Relaxed structures from a DFT study of interstitial As in Bi2Te3 (R-3m)

They can include metastable forms and reference structures, such as a clean host or a free molecule. Learned potentials proposed many of the starting structures, and made any amorphous part.

A periodic cell (AsBi20Te30, charge -3), relaxed in r2SCAN+rVV10 with forces of up to 0.17 eV/Å left:
51
Lattice="-10.9873 3.8061 0 -2.1975 6.3435 -10.4599 -2.1975 -8.8809 -10.4599" pbc="T T T"
Bi -13.046 -0.136 -18.77
Bi -8.801 -0.046 -18.812
Te -13.234 2.557 -17.16
Te -10.871 -1.279 -17.063
Te -6.534 -1.327 -17.07
Te -11.141 1.342 -14.477
Te -6.753 1.391 -14.457
Te -8.755 -2.695 -14.398
Te -13.349 5.227 -14.359
Te -4.441 -2.52 -14.334
Te -13.103 -2.54 -14.232
Bi -8.974 0.025 -12.779
Bi -4.566 0.094 -12.651
Bi -11.115 3.825 -12.749
Bi -13.276 -0.007 -12.59
Bi -6.701 3.798 -12.615
Bi -10.896 -3.849 -12.483
Bi -6.592 -3.781 -12.505
Bi -13.117 7.506 -12.283
Te -9.015 2.421 -10.862
Te -2.408 -1.137 -10.689
Te -11.063 -1.309 -10.617
Te -6.78 -1.164 -10.611
Te -4.647 2.564 -10.623
Te -4.407 -5.037 -10.505
Te -8.733 -5.111 -10.392
Te -13.061 10.025 -10.39
Te -10.828 6.15 -10.299
Te -6.403 6.256 -10.266
Bi -11.313 1.267 -8.657
Bi -4.605 -2.406 -8.58
Bi -2.249 -6.417 -8.477
Bi -8.883 -2.431 -8.459
Bi -2.396 1.265 -8.531
Bi -7.004 1.656 -8.505
Bi -8.412 4.636 -8.26
Bi -4.254 4.997 -8.222
Te -2.395 -3.879 -6.884
Te -4.717 0.071 -6.87
As -12.4 3.133 -6.853
Te -9.083 0.17 -6.836
Te -6.72 -3.683 -6.742
Te -2.048 3.617 -6.558
Te -6.263 3.78 -6.283
Te -10.123 3.882 -5.975
Te -6.687 -1.134 -3.914
Te -4.275 2.444 -3.671
Te -2.024 -1.288 -3.617
Te -8.572 2.341 -3.513
Bi -2.097 1.199 -1.922
Bi -6.462 1.131 -1.836

A periodic cell (AsBi20Te30, charge -1), relaxed in r2SCAN+rVV10 with forces of up to 0.13 eV/Å left:
51
Lattice="-10.9873 3.8061 0 -2.1975 6.3435 -10.4599 -2.1975 -8.8809 -10.4599" pbc="T T T"
Bi -8.745 -0.045 -18.85
Bi -13.13 -0.081 -18.785
Te -6.539 -1.364 -17.124
Te -10.922 -1.346 -17.081
Te -13.143 2.467 -17.093
Te -13.085 -2.568 -14.282
Te -4.354 -2.517 -14.267
Te -10.95 1.317 -14.311
Te -6.568 1.326 -14.32
Te -13.188 5.138 -14.338
Te -8.681 -2.533 -14.234
Te -8.745 5.127 -14.225
Bi -13.142 -0.002 -12.556
Bi -8.772 0.03 -12.57
Bi -4.372 0.028 -12.573
Bi -11.013 3.854 -12.58
Bi -10.909 -3.84 -12.533
Bi -6.531 3.805 -12.506
Bi -13.148 7.612 -12.531
Bi -6.512 -3.765 -12.383
Te -2.231 -1.315 -10.571
Te -8.879 2.601 -10.583
Te -4.314 -5.183 -10.5
Te -10.949 -1.291 -10.493
Te -4.365 2.505 -10.486
Te -8.729 -5.07 -10.411
Te -6.598 -1.176 -10.439
Te -11.032 6.313 -10.435
Te -6.487 6.32 -10.435
Te -13.064 10.053 -10.446
Bi -4.438 -2.687 -8.558
Bi -6.739 1.346 -8.564
Bi -11.013 1.221 -8.478
Bi -8.781 5.11 -8.477
Bi -2.119 -6.488 -8.444
Bi -8.776 -2.558 -8.403
Bi -4.298 4.979 -8.375
Bi -2.312 0.968 -8.171
Te -2.208 -3.985 -6.792
Te -6.584 -3.841 -6.662
Te -8.857 -0.012 -6.713
Te -10.817 3.737 -6.696
Te -6.663 3.87 -6.73
As -3.396 -1.124 -6.585
Te -2.095 3.74 -6.6
Te -4.919 0.994 -6.302
Te -8.665 2.522 -3.769
Te -2.118 -1.195 -3.737
Te -4.283 2.642 -3.565
Bi -6.565 1.226 -1.93
Bi -2.057 1.271 -1.932

A periodic cell (AsBi20Te30, charge -1), relaxed in r2SCAN+rVV10 with forces of up to 0.14 eV/Å left:
51
Lattice="-10.9873 3.8061 0 -2.1975 6.3435 -10.4599 -2.1975 -8.8809 -10.4599" pbc="T T T"
Bi -8.747 0.008 -18.878
Bi -13.157 -0.064 -18.85
Te -6.589 -1.365 -17.098
Te -10.904 -1.234 -17.106
Te -13.243 2.495 -17.129
Te -6.722 1.356 -14.357
Te -13.122 -2.545 -14.297
Te -8.782 -2.519 -14.282
Te -4.432 -2.527 -14.345
Te -11.053 1.326 -14.348
Te -13.274 5.166 -14.339
Bi -6.599 -3.822 -12.56
Bi -13.253 -0.021 -12.611
Bi -8.891 0.048 -12.554
Bi -4.49 0.049 -12.629
Bi -11.079 3.834 -12.626
Bi -6.686 3.795 -12.568
Bi -10.942 -3.815 -12.477
Bi -13.165 7.559 -12.39
Te -11.068 -1.324 -10.579
Te -2.358 -1.233 -10.641
Te -4.583 2.545 -10.604
Te -4.397 -5.043 -10.494
Te -6.695 -1.239 -10.533
Te -8.971 2.59 -10.543
Te -13.112 10.079 -10.461
Te -8.758 -5.091 -10.426
Te -10.948 6.271 -10.385
Te -6.422 6.332 -10.367
Bi -11.251 1.201 -8.579
Bi -4.52 -2.531 -8.517
Bi -2.364 1.216 -8.549
Bi -6.787 1.275 -8.506
Bi -2.263 -6.442 -8.435
Bi -8.878 -2.503 -8.427
Bi -4.303 5 -8.356
Bi -8.653 5.136 -8.34
As -12.355 3.103 -6.857
Te -2.362 -3.947 -6.779
Te -4.641 0.03 -6.794
Te -9.018 0.054 -6.752
Te -6.688 -3.769 -6.703
Te -6.487 3.739 -6.669
Te -2.126 3.633 -6.637
Te -10.078 3.905 -6.066
Te -6.669 -1.177 -3.857
Te -4.338 2.499 -3.759
Te -2.136 -1.268 -3.667
Te -8.606 2.4 -3.568
Bi -2.127 1.25 -2.008
Bi -6.495 1.185 -1.908

A periodic cell (AsBi20Te30, charge -1), relaxed in HSE06:
51
Lattice="-10.9873 3.8061 0 -2.1975 6.3435 -10.4599 -2.1975 -8.8809 -10.4599" pbc="T T T"
Bi -13.18 -0.083 -18.857
Bi -8.752 -0.008 -18.883
Te -13.24 2.481 -17.16
Te -6.59 -1.37 -17.13
Te -10.907 -1.234 -17.131
Te -8.773 -2.511 -14.269
Te -4.427 -2.515 -14.305
Te -11.043 1.322 -14.312
Te -6.709 1.365 -14.324
Te -13.255 5.15 -14.312
Te -13.155 -2.453 -14.211
Bi -13.249 0.02 -12.552
Bi -4.473 0.049 -12.62
Bi -8.877 0.051 -12.552
Bi -11.065 3.832 -12.611
Bi -6.653 3.803 -12.557
Bi -10.951 -3.805 -12.501
Bi -6.606 -3.814 -12.55
Bi -13.147 7.574 -12.424
Te -11.044 -1.377 -10.602
Te -2.35 -1.219 -10.608
Te -4.552 2.553 -10.597
Te -4.4 -5.037 -10.481
Te -6.679 -1.241 -10.521
Te -8.949 2.582 -10.538
Te -13.123 10.071 -10.475
Te -8.772 -5.098 -10.447
Te -10.97 6.27 -10.397
Te -6.46 6.337 -10.374
Bi -11.174 1.149 -8.602
Bi -8.864 -2.546 -8.451
Bi -4.514 -2.549 -8.507
Bi -2.362 1.159 -8.535
Bi -6.754 1.275 -8.491
Bi -2.259 -6.457 -8.43
Bi -4.328 4.983 -8.374
Bi -8.683 5.13 -8.317
As -12.292 3.013 -6.904
Te -2.322 -3.958 -6.824
Te -8.989 0.024 -6.791
Te -4.631 0.013 -6.804
Te -6.677 -3.789 -6.723
Te -2.143 3.638 -6.674
Te -6.525 3.745 -6.69
Te -10.225 4.147 -6.007
Te -6.662 -1.206 -3.834
Te -4.357 2.513 -3.723
Te -2.133 -1.23 -3.648
Te -8.635 2.405 -3.633
Bi -6.553 1.184 -1.954
Bi -2.159 1.262 -1.992

A periodic cell (AsBi20Te30, charge -3), relaxed in HSE06:
51
Lattice="-10.9873 3.8061 0 -2.1975 6.3435 -10.4599 -2.1975 -8.8809 -10.4599" pbc="T T T"
Bi -13.048 -0.154 -18.782
Bi -8.819 -0.047 -18.824
Te -13.229 2.546 -17.192
Te -6.529 -1.326 -17.096
Te -10.875 -1.24 -17.069
Te -11.138 1.354 -14.461
Te -8.76 -2.706 -14.384
Te -6.742 1.395 -14.434
Te -4.448 -2.514 -14.312
Te -13.348 5.215 -14.324
Te -13.112 -2.514 -14.21
Bi -8.98 0.033 -12.785
Bi -11.111 3.82 -12.739
Bi -13.288 -0.007 -12.576
Bi -4.559 0.087 -12.635
Bi -6.687 3.784 -12.601
Bi -10.908 -3.834 -12.495
Bi -6.603 -3.781 -12.511
Bi -13.13 7.514 -12.289
Te -9.011 2.374 -10.882
Te -2.404 -1.14 -10.675
Te -11.05 -1.312 -10.63
Te -6.778 -1.174 -10.618
Te -4.649 2.565 -10.625
Te -4.399 -5.036 -10.52
Te -8.741 -5.106 -10.398
Te -13.066 10.035 -10.41
Te -10.846 6.163 -10.31
Te -6.398 6.277 -10.283
Bi -4.617 -2.406 -8.571
Bi -11.328 1.262 -8.632
Bi -2.238 -6.415 -8.484
Bi -8.881 -2.433 -8.458
Bi -2.391 1.238 -8.511
Bi -7.034 1.678 -8.505
Bi -8.37 4.586 -8.251
Bi -4.239 5.015 -8.233
Te -2.399 -3.893 -6.901
Te -4.696 0.037 -6.889
Te -9.085 0.17 -6.856
Te -6.717 -3.684 -6.755
As -12.327 3.147 -6.848
Te -2.051 3.623 -6.578
Te -6.23 3.784 -6.32
Te -10.075 3.925 -5.983
Te -6.696 -1.144 -3.878
Te -2.041 -1.288 -3.579
Te -4.299 2.446 -3.641
Te -8.593 2.343 -3.507
Bi -2.128 1.206 -1.914
Bi -6.5 1.132 -1.843

A periodic cell (AsBi20Te30, charge +1, net moment 2 μB), relaxed in HSE06 with forces of up to 0.18 eV/Å left:
51
Lattice="-10.9873 3.8061 0 -2.1975 6.3435 -10.4599 -2.1975 -8.8809 -10.4599" pbc="T T T"
Bi -8.805 -0.072 -18.925
Bi -13.197 -0.043 -18.87
Te -11.014 -1.325 -17.167
Te -6.63 -1.327 -17.17
Te -8.838 2.384 -17.239
Te -13.215 2.47 -17.162
Te -8.766 4.477 -14.492
Te -13.185 -2.488 -14.28
Te -8.776 -2.482 -14.253
Te -4.37 -2.48 -14.27
Te -6.563 1.272 -14.261
Te -13.174 5.121 -14.266
Te -11.003 1.266 -14.247
Bi -11.03 -3.659 -12.502
Bi -6.554 -3.699 -12.531
Bi -13.212 0.002 -12.54
Bi -8.792 0.014 -12.533
Bi -4.396 0.028 -12.547
Bi -11.072 3.766 -12.525
Bi -6.503 3.773 -12.501
Bi -13.172 7.648 -12.532
Te -4.403 -5.107 -10.489
Te -6.597 -1.268 -10.472
Te -2.213 -1.295 -10.478
Te -8.801 2.533 -10.482
Te -4.375 2.52 -10.488
Te -10.979 6.33 -10.498
Te -6.587 6.286 -10.527
Te -8.806 -5.014 -10.447
Te -11.006 -1.228 -10.441
Bi -6.603 1.253 -8.539
Bi -2.212 -6.368 -8.415
Bi -8.837 -2.575 -8.429
Bi -4.412 -2.631 -8.449
Bi -11.029 1.268 -8.441
Bi -2.163 1.256 -8.38
Bi -8.794 5.036 -8.415
Bi -4.389 5.06 -8.42
Te -4.428 -0.097 -6.754
Te -2.23 -3.86 -6.697
Te -8.788 -0.058 -6.727
Te -6.605 3.739 -6.728
Te -11.006 3.773 -6.68
Te -2.225 3.757 -6.687
As -6.678 0.628 -4.714
Te -2.166 -1.241 -3.814
Te -4.387 2.642 -3.72
Te -8.764 2.704 -3.685
Bi -2.177 1.273 -2.065
Bi -6.562 1.508 -1.86
Te -0.004 -0.001 -0.017

A periodic cell (AsBi20Te30, charge +1), relaxed in HSE06 with forces of up to 0.13 eV/Å left:
51
Lattice="-10.9873 3.8061 0 -2.1975 6.3435 -10.4599 -2.1975 -8.8809 -10.4599" pbc="T T T"
Bi -8.814 -0.07 -18.942
Bi -13.19 -0.024 -18.873
Te -11.018 -1.323 -17.175
Te -6.637 -1.326 -17.172
Te -8.867 2.374 -17.24
Te -13.238 2.463 -17.141
Te -8.773 4.397 -14.565
Te -8.771 -2.472 -14.252
Te -4.38 -2.476 -14.272
Te -13.174 5.122 -14.274
Te -13.166 -2.488 -14.247
Te -11.031 1.255 -14.248
Te -6.555 1.276 -14.244
Bi -10.996 -3.691 -12.485
Bi -6.564 -3.685 -12.507
Bi -13.227 0.011 -12.529
Bi -8.799 0.025 -12.528
Bi -4.393 0.029 -12.535
Bi -11.086 3.756 -12.525
Bi -6.534 3.774 -12.484
Bi -13.164 7.642 -12.542
Te -4.411 -5.081 -10.467
Te -2.198 -1.292 -10.45
Te -11.029 -1.241 -10.482
Te -6.607 -1.246 -10.462
Te -8.801 2.528 -10.466
Te -4.386 2.526 -10.496
Te -10.97 6.337 -10.522
Te -6.59 6.29 -10.535
Te -8.801 -4.987 -10.425
Bi -8.866 -2.63 -8.46
Bi -6.62 1.244 -8.498
Bi -2.214 -6.376 -8.416
Bi -4.444 -2.635 -8.428
Bi -11.012 1.25 -8.402
Bi -2.142 1.303 -8.398
Bi -8.783 5.042 -8.429
Bi -4.404 5.064 -8.424
Te -2.236 -3.866 -6.697
Te -8.752 -0.083 -6.689
Te -4.424 -0.068 -6.695
Te -11.004 3.76 -6.696
Te -6.614 3.767 -6.722
Te -2.219 3.781 -6.692
As -6.616 0.588 -4.61
Te -2.182 -1.231 -3.794
Te -8.801 2.688 -3.793
Te -4.319 2.703 -3.77
Bi -2.172 1.275 -2.063
Bi -6.492 1.486 -1.974
Te -10.99 3.808 -0.035

A periodic cell (AsBi20Te30, charge +3), relaxed in DD-RSH-CAM:
51
Lattice="-10.9873 3.8061 0 -2.1975 6.3435 -10.4599 -2.1975 -8.8809 -10.4599" pbc="T T T"
Bi -8.776 -0.086 -18.852
Bi -13.158 -0.024 -18.871
Te -13.228 2.507 -17.155
Te -10.989 -1.303 -17.084
Te -6.627 -1.342 -17.085
Te -13.174 -2.502 -14.301
Te -8.808 -2.466 -14.305
Te -4.375 -2.444 -14.313
Te -10.98 1.301 -14.345
Te -13.132 5.103 -14.292
Te -6.606 1.351 -14.115
Bi -6.596 -3.75 -12.613
Bi -13.219 0.027 -12.624
Bi -10.947 3.77 -12.621
Bi -11.006 -3.782 -12.511
Bi -8.924 -0.018 -12.521
Bi -4.314 0.019 -12.474
Bi -13.086 7.524 -12.503
Bi -6.548 3.833 -12.197
Te -4.405 -5.113 -10.548
Te -8.783 -5.046 -10.473
Te -6.631 -1.239 -10.512
Te -13.13 2.552 -10.523
Te -10.931 6.348 -10.492
Te -11.039 -1.271 -10.432
Te -8.839 2.525 -10.402
Te -4.351 2.51 -10.414
Te -2.198 6.317 -10.45
Te -6.575 6.383 -10.378
Bi -4.435 -2.557 -8.735
Bi -2.261 -6.526 -8.497
Bi -6.666 1.252 -8.451
Bi -8.885 -2.449 -8.427
Bi -2.064 1.289 -8.405
Bi -11.015 1.317 -8.304
Bi -4.389 5.016 -8.311
Bi -8.75 5.052 -8.304
Te -4.375 -0.083 -6.807
Te -2.313 -3.907 -6.718
Te -6.537 -3.781 -6.733
Te -8.836 -0.026 -6.636
Te -6.609 3.714 -6.613
Te -2.174 3.737 -6.62
Te -10.987 3.78 -6.58
As -4.38 -2.55 -5.239
Te -8.742 2.571 -3.771
Te -4.355 2.609 -3.841
Te -2.244 -1.293 -3.734
Te -6.47 -1.164 -3.748
Bi -2.205 1.359 -2.074
Bi -6.526 1.445 -1.972

A periodic cell (AsBi20Te30, charge +2, net moment 1 μB), relaxed in DD-RSH-CAM:
51
Lattice="-10.9873 3.8061 0 -2.1975 6.3435 -10.4599 -2.1975 -8.8809 -10.4599" pbc="T T T"
Te -4.393 -2.542 -20.891
Bi -8.829 -0.063 -18.867
Bi -13.166 -0.032 -18.866
Te -11 -1.324 -17.098
Te -6.648 -1.328 -17.099
Te -13.238 2.506 -17.143
Te -13.164 -2.48 -14.289
Te -8.802 -2.481 -14.299
Te -4.386 -2.445 -14.317
Te -10.996 1.309 -14.328
Te -13.145 5.127 -14.282
Te -6.613 1.312 -14.186
Bi -6.59 -3.76 -12.606
Bi -13.219 0.037 -12.585
Bi -10.962 3.776 -12.604
Bi -11 -3.773 -12.518
Bi -8.91 -0.013 -12.526
Bi -4.344 0.031 -12.501
Bi -13.085 7.58 -12.496
Bi -6.534 3.858 -12.232
Te -8.787 -5.068 -10.494
Te -4.412 -5.076 -10.503
Te -11.057 -1.261 -10.476
Te -6.634 -1.245 -10.5
Te -13.143 2.567 -10.501
Te -8.825 2.51 -10.424
Te -4.348 2.515 -10.424
Te -10.913 6.338 -10.45
Te -6.568 6.347 -10.423
Bi -4.448 -2.585 -8.697
Bi -2.263 -6.493 -8.47
Bi -8.884 -2.506 -8.431
Bi -6.637 1.238 -8.424
Bi -2.076 1.282 -8.399
Bi -11.003 1.307 -8.323
Bi -8.749 5.041 -8.343
Bi -4.393 5.028 -8.319
Te -6.598 -3.835 -6.783
Te -2.295 -3.887 -6.685
Te -4.368 -0.044 -6.738
Te -8.824 -0.052 -6.645
Te -6.596 3.715 -6.609
Te -10.972 3.771 -6.597
Te -2.181 3.752 -6.627
As -4.38 -2.545 -5.236
Te -6.486 -1.186 -3.781
Te -8.732 2.571 -3.783
Te -4.333 2.596 -3.827
Te -2.186 -1.237 -3.684
Bi -2.151 1.337 -2.059
Bi -6.523 1.414 -1.999

A periodic cell (AsBi20Te30, charge +1), relaxed in DD-RSH-CAM:
51
Lattice="-10.9873 3.8061 0 -2.1975 6.3435 -10.4599 -2.1975 -8.8809 -10.4599" pbc="T T T"
Bi -8.815 -0.088 -18.916
Bi -13.166 -0.006 -18.859
Te -8.912 2.359 -17.213
Te -11.021 -1.338 -17.133
Te -6.64 -1.334 -17.133
Te -13.234 2.467 -17.116
Te -8.835 4.395 -14.532
Te -13.143 -2.498 -14.271
Te -8.762 -2.476 -14.285
Te -4.373 -2.45 -14.299
Te -11.031 1.272 -14.262
Te -6.584 1.295 -14.287
Te -13.195 5.133 -14.293
Bi -13.149 7.642 -12.557
Bi -10.972 -3.723 -12.495
Bi -6.544 -3.653 -12.517
Bi -13.226 0.015 -12.54
Bi -8.809 0.017 -12.54
Bi -4.412 0.049 -12.543
Bi -11.13 3.758 -12.49
Bi -6.555 3.775 -12.503
Te -8.776 -5.027 -10.459
Te -11.039 -1.268 -10.506
Te -2.259 -1.296 -10.453
Te -8.821 2.532 -10.476
Te -4.38 2.54 -10.482
Te -10.973 6.335 -10.497
Te -6.563 6.282 -10.52
Te -4.421 -5.064 -10.43
Te -6.617 -1.229 -10.444
Bi -8.886 -2.623 -8.483
Bi -6.631 1.25 -8.49
Bi -2.228 -6.38 -8.399
Bi -4.485 -2.649 -8.393
Bi -11.041 1.252 -8.399
Bi -2.114 1.332 -8.426
Bi -8.768 5.038 -8.415
Bi -4.387 5.048 -8.407
Te -2.256 -3.867 -6.664
Te -8.814 -0.104 -6.745
Te -10.996 3.747 -6.68
Te -6.604 3.765 -6.677
Te -2.184 3.782 -6.669
Te -4.459 -0.048 -6.626
As -6.59 0.565 -4.701
Te -2.177 -1.221 -3.823
Te -8.757 2.636 -3.821
Te -4.256 2.762 -3.775
Bi -2.133 1.267 -2.082
Bi -6.377 1.497 -2.023
Te -10.976 3.809 -0.024

A periodic cell (AsBi20Te30, net moment 1 μB), relaxed in DD-RSH-CAM:
51
Lattice="-10.9873 3.8061 0 -2.1975 6.3435 -10.4599 -2.1975 -8.8809 -10.4599" pbc="T T T"
Te -4.44 -2.507 -20.901
Bi -13.224 -0.016 -18.885
Bi -8.879 0.065 -18.917
Te -11.03 -1.279 -17.127
Te -13.224 2.498 -17.125
Te -6.663 -0.486 -16.863
As -6.496 -3.017 -16.421
Te -13.189 -2.482 -14.306
Te -8.799 -2.432 -14.251
Te -4.391 -2.449 -14.256
Te -10.967 1.34 -14.306
Te -13.15 5.169 -14.287
Te -6.548 1.451 -14.16
Bi -11.046 -3.769 -12.569
Bi -13.185 0.055 -12.556
Bi -10.973 3.848 -12.567
Bi -6.583 -3.753 -12.494
Bi -8.796 0.076 -12.534
Bi -4.33 0.08 -12.491
Bi -13.193 7.661 -12.519
Bi -6.571 3.886 -12.445
Te -4.401 -5.052 -10.491
Te -8.841 -5.041 -10.491
Te -6.607 -1.284 -10.509
Te -10.998 -1.219 -10.467
Te -4.386 2.44 -10.529
Te -13.156 2.5 -10.507
Te -8.796 2.582 -10.464
Te -10.991 6.351 -10.478
Te -6.621 6.429 -10.425
Bi -4.472 4.876 -8.537
Bi -2.155 -6.272 -8.417
Bi -8.826 -2.551 -8.428
Bi -4.407 -2.53 -8.438
Bi -6.645 1.183 -8.43
Bi -2.176 1.155 -8.439
Bi -10.965 1.282 -8.4
Bi -8.816 5.069 -8.417
Te -2.228 3.639 -6.766
Te -6.649 -3.78 -6.692
Te -2.191 -3.768 -6.689
Te -8.826 -0.062 -6.663
Te -4.426 -0.05 -6.682
Te -6.656 3.654 -6.733
Te -11.003 3.765 -6.647
Te -6.543 -1.196 -3.792
Te -2.183 -1.209 -3.797
Te -8.792 2.603 -3.813
Te -4.396 2.598 -3.824
Bi -6.599 1.316 -2.078
Bi -2.218 1.325 -2.099

A periodic cell (AsBi20Te30, charge -1), relaxed in DD-RSH-CAM:
51
Lattice="-10.9873 3.8061 0 -2.1975 6.3435 -10.4599 -2.1975 -8.8809 -10.4599" pbc="T T T"
Bi -8.751 -0.006 -18.87
Bi -13.179 -0.081 -18.845
Te -6.59 -1.375 -17.1
Te -10.909 -1.235 -17.101
Te -13.242 2.479 -17.129
Te -6.71 1.369 -14.356
Te -8.771 -2.508 -14.297
Te -4.424 -2.512 -14.334
Te -11.042 1.325 -14.342
Te -13.252 5.155 -14.341
Te -13.153 -2.452 -14.239
Bi -6.604 -3.816 -12.559
Bi -13.246 0.023 -12.562
Bi -4.475 0.05 -12.633
Bi -8.876 0.05 -12.563
Bi -11.065 3.833 -12.623
Bi -6.657 3.806 -12.572
Bi -10.948 -3.807 -12.508
Bi -13.144 7.573 -12.432
Te -11.045 -1.374 -10.603
Te -2.349 -1.217 -10.608
Te -4.554 2.555 -10.602
Te -4.401 -5.036 -10.479
Te -6.679 -1.241 -10.521
Te -8.947 2.583 -10.54
Te -13.124 10.072 -10.472
Te -8.771 -5.101 -10.446
Te -10.965 6.272 -10.398
Te -6.461 6.332 -10.367
Bi -11.168 1.14 -8.6
Bi -4.514 -2.549 -8.496
Bi -2.367 1.172 -8.532
Bi -6.756 1.276 -8.484
Bi -2.26 -6.458 -8.422
Bi -8.865 -2.545 -8.442
Bi -4.329 4.981 -8.362
Bi -8.683 5.13 -8.308
As -12.309 3.004 -6.902
Te -2.322 -3.962 -6.795
Te -8.989 0.02 -6.759
Te -4.636 0.012 -6.775
Te -6.682 -3.791 -6.694
Te -6.526 3.737 -6.658
Te -2.143 3.635 -6.641
Te -10.242 4.137 -5.99
Te -6.662 -1.201 -3.869
Te -4.352 2.515 -3.752
Te -2.128 -1.224 -3.671
Te -8.624 2.408 -3.656
Bi -6.544 1.18 -1.961
Bi -2.155 1.265 -1.997

A periodic cell (AsBi20Te30, charge -3), relaxed in DD-RSH-CAM:
51
Lattice="-10.9873 3.8061 0 -2.1975 6.3435 -10.4599 -2.1975 -8.8809 -10.4599" pbc="T T T"
Bi -13.047 -0.144 -18.764
Bi -8.803 -0.046 -18.801
Te -13.232 2.547 -17.158
Te -10.873 -1.276 -17.05
Te -6.523 -1.337 -17.059
Te -11.132 1.343 -14.489
Te -6.764 1.395 -14.469
Te -8.751 -2.689 -14.405
Te -13.35 5.228 -14.357
Te -4.447 -2.513 -14.345
Te -13.107 -2.531 -14.241
Bi -8.975 0.03 -12.785
Bi -11.112 3.819 -12.755
Bi -4.569 0.095 -12.659
Bi -13.28 -0.004 -12.598
Bi -6.699 3.793 -12.624
Bi -10.899 -3.841 -12.497
Bi -6.593 -3.775 -12.512
Bi -13.119 7.507 -12.291
Te -9.011 2.405 -10.863
Te -2.405 -1.136 -10.683
Te -11.058 -1.307 -10.62
Te -6.779 -1.163 -10.612
Te -4.649 2.567 -10.629
Te -4.405 -5.036 -10.51
Te -8.738 -5.111 -10.397
Te -13.065 10.028 -10.396
Te -10.831 6.156 -10.307
Te -6.405 6.259 -10.272
Bi -4.612 -2.414 -8.571
Bi -11.316 1.261 -8.643
Bi -2.244 -6.417 -8.471
Bi -2.391 1.266 -8.518
Bi -7.006 1.66 -8.498
Bi -8.879 -2.434 -8.446
Bi -8.403 4.621 -8.253
Bi -4.252 4.996 -8.216
Te -2.4 -3.887 -6.89
Te -4.71 0.053 -6.881
Te -9.081 0.175 -6.839
As -12.38 3.133 -6.843
Te -6.716 -3.683 -6.719
Te -2.046 3.622 -6.543
Te -6.264 3.783 -6.284
Te -10.108 3.89 -5.971
Te -6.694 -1.141 -3.921
Te -4.285 2.457 -3.665
Te -2.022 -1.283 -3.597
Te -8.578 2.342 -3.517
Bi -6.473 1.13 -1.851
Bi -2.107 1.208 -1.927

A periodic cell (AsBi20Te30, charge +1, net moment 2 μB), relaxed in DD-RSH-CAM with forces of up to 0.11 eV/Å left:
51
Lattice="-10.9873 3.8061 0 -2.1975 6.3435 -10.4599 -2.1975 -8.8809 -10.4599" pbc="T T T"
Bi -8.808 -0.076 -18.919
Bi -13.197 -0.042 -18.861
Te -8.841 2.375 -17.213
Te -11.016 -1.327 -17.137
Te -6.633 -1.33 -17.143
Te -13.217 2.467 -17.133
Te -8.762 4.473 -14.517
Te -13.182 -2.487 -14.312
Te -8.774 -2.479 -14.282
Te -4.37 -2.476 -14.297
Te -11.001 1.269 -14.274
Te -6.561 1.277 -14.29
Te -13.171 5.124 -14.295
Bi -13.211 -0.001 -12.552
Bi -4.394 0.03 -12.557
Bi -11.027 -3.657 -12.51
Bi -6.554 -3.701 -12.539
Bi -8.791 0.014 -12.543
Bi -11.068 3.766 -12.533
Bi -6.503 3.772 -12.509
Bi -13.171 7.646 -12.543
Te -4.403 -5.108 -10.49
Te -6.597 -1.27 -10.473
Te -2.217 -1.295 -10.481
Te -8.803 2.535 -10.482
Te -4.372 2.52 -10.487
Te -10.98 6.33 -10.495
Te -6.584 6.283 -10.525
Te -8.806 -5.007 -10.444
Te -11.007 -1.227 -10.442
Bi -6.605 1.252 -8.533
Bi -2.212 -6.366 -8.404
Bi -8.839 -2.573 -8.419
Bi -4.413 -2.635 -8.441
Bi -11.032 1.269 -8.432
Bi -2.165 1.258 -8.367
Bi -8.795 5.037 -8.405
Bi -4.389 5.06 -8.41
Te -2.232 -3.861 -6.666
Te -8.795 -0.054 -6.701
Te -4.431 -0.104 -6.727
Te -6.607 3.734 -6.704
Te -11.007 3.77 -6.65
Te -2.226 3.756 -6.658
As -6.675 0.637 -4.722
Te -2.165 -1.238 -3.843
Te -4.384 2.644 -3.746
Te -8.761 2.706 -3.709
Bi -2.175 1.273 -2.076
Bi -6.559 1.504 -1.865
Te -10.99 3.806 -0.017

A periodic cell (AsBi20Te30, charge +1), relaxed in DD-RSH-CAM with forces of up to 0.12 eV/Å left:
51
Lattice="-10.9873 3.8061 0 -2.1975 6.3435 -10.4599 -2.1975 -8.8809 -10.4599" pbc="T T T"
Bi -8.816 -0.075 -18.931
Bi -13.192 -0.025 -18.862
Te -8.873 2.37 -17.216
Te -11.02 -1.329 -17.144
Te -6.639 -1.331 -17.142
Te -13.24 2.46 -17.11
Te -8.767 4.401 -14.582
Te -13.163 -2.484 -14.276
Te -8.768 -2.47 -14.283
Te -4.377 -2.472 -14.301
Te -11.028 1.262 -14.275
Te -6.556 1.285 -14.272
Te -13.171 5.13 -14.306
Bi -13.162 7.642 -12.552
Bi -10.993 -3.689 -12.492
Bi -6.562 -3.685 -12.518
Bi -13.226 0.014 -12.539
Bi -8.799 0.026 -12.539
Bi -4.391 0.033 -12.548
Bi -11.081 3.763 -12.536
Bi -6.535 3.779 -12.491
Te -4.411 -5.086 -10.469
Te -2.203 -1.291 -10.453
Te -11.032 -1.24 -10.484
Te -6.609 -1.25 -10.467
Te -8.803 2.53 -10.468
Te -4.378 2.525 -10.494
Te -10.969 6.338 -10.517
Te -6.584 6.29 -10.529
Te -8.8 -4.99 -10.426
Bi -8.87 -2.629 -8.451
Bi -6.619 1.242 -8.497
Bi -2.215 -6.377 -8.405
Bi -4.447 -2.639 -8.427
Bi -11.015 1.251 -8.395
Bi -2.148 1.301 -8.385
Bi -8.785 5.041 -8.418
Bi -4.402 5.06 -8.413
Te -2.24 -3.868 -6.67
Te -8.753 -0.086 -6.669
Te -4.425 -0.08 -6.674
Te -11.004 3.752 -6.666
Te -6.615 3.759 -6.697
Te -2.22 3.775 -6.66
As -6.619 0.608 -4.622
Te -2.179 -1.229 -3.822
Te -8.799 2.696 -3.818
Te -4.32 2.702 -3.793
Bi -2.171 1.275 -2.075
Bi -6.491 1.482 -1.964
Te -10.988 3.809 -0.032
